DFT results

PbLa2S4 (I-42d) by HSE06 hybrid DFT → calculated band gap 2.8 eV
CuPS (Pnma) by HSE06 hybrid DFT → calculated band gap 0.6 eV
GaMg2N4P (Pmn21) by HSE06 hybrid DFT → calculated band gap 4.1 eV
Ga4SnSb2Te (I-42m), start: r²SCAN by GW (G₀W₀@r2SCAN) → calculated band gap 0.8 eV
chalcopyrite AgAlS2 by DD-r2SCANH with spin-orbit coupling → calculated band gap 3.8 eV [measured: band gap = 3.19 eV (single crystal, 300 K, thermoreflectance)]
La4Ni2InB6 (R-3m) by DFT (PBEsol) → calculated band gap 0.0 eV
Cu2ZrSe2S (C2/m) by HSE06 hybrid DFT → calculated band gap 1.2 eV
Ag2Se3Si (Cmc21) by HSE06 hybrid DFT → calculated band gap 1.5 eV
La2Bi2Ti3O12 (I4/mmm) by r2SCAN+rVV10 → calculated band gap 2.6 eV
Ag3MgF6 (P21/c) by r2SCAN meta-GGA → calculated band gap 0.3 eV
kambaldaite (NaNi4(CO3)3(OH)3·3H2O) by r2SCAN+U → calculated band gap 4.1 eV
CrHoO3 (Pnma) by HSE06 hybrid DFT (remark: 4f levels left out) → calculated band gap 4.4 eV [measured: band gap = 3.26 eV (orthorhombic GdFeO3-type perovskite, powder, 300 K, UV-Vis-NIR absorption)]
YSbSe3 (P21/m) by DD-RSH-CAM with spin-orbit coupling → calculated band gap 1.4 eV
Cu2O11Ta4 (C2/c) by r2SCAN meta-GGA → calculated band gap 1.6 eV
O6PbTi2 (Pbcn) by HSE06 hybrid DFT → calculated band gap 3.3 eV
huntite-type YGa3(BO3)4 (R32) by DD-r2SCANH with spin-orbit coupling → calculated band gap 8.4 eV
Ga5P3Te3 (Cm) by G0W0 with spin-orbit coupling → calculated band gap 1.3 eV
AuPd2Zr2 (I4/mmm) by r2SCAN meta-GGA → calculated band gap 0.0 eV
CaLi2O4Si (I-42m) by r2SCAN meta-GGA → calculated band gap 6.2 eV
corundum-type In2S3 by HSEsol → calculated band gap 1.6 eV [measured: In2S3 (I41/amd): band gap = 2.12 eV (powder, optical characterisation)]
delafossite CoCuO2 by r2SCAN meta-GGA → calculated band gap 1.1 eV
O12ReSc6 (R-3) by HSE06 hybrid DFT → calculated band gap 1.8 eV
wurtzite-stannite Cu2GeS4Zn by HSE06 hybrid DFT → calculated band gap 1.8 eV [measured: band gap = 2.14 eV (wurtz-stannite, indirect, E parallel to b, extrapolated to 0 K, polarised optical absorption)]
Ba3F2In2O5 (I4/mmm) by r2SCAN meta-GGA → calculated band gap 2.4 eV
Sr2NCl (R-3m) by HSE06+D3 → calculated band gap 2.9 eV
sulvanite-type Cu3S4Ta by HSE06 hybrid DFT → calculated band gap 2.9 eV [measured: optical gap = 2.7 eV (at an unstated temperature, by optical absorption)]
BaCuTe3Y (Cmcm) by HSE06 hybrid DFT → calculated band gap 1.2 eV
Sc2TeS2 (P-3m1) by HSE06+D3 → calculated band gap 1.6 eV
Ba2BiInSe5 (Cmc21) by HSE06 hybrid DFT → calculated band gap 1.8 eV [measured: band gap = 1.4 eV]
Cl3CuLa3 (I4132) by HSE06 hybrid DFT → calculated band gap 0.0 eV
CdZnPb2As4 (I-4) by HSE06+D3 → calculated band gap 0.0 eV
O4Rb2Zn3 (C2/c) by DD-r2SCANH with spin-orbit coupling → calculated band gap 4.4 eV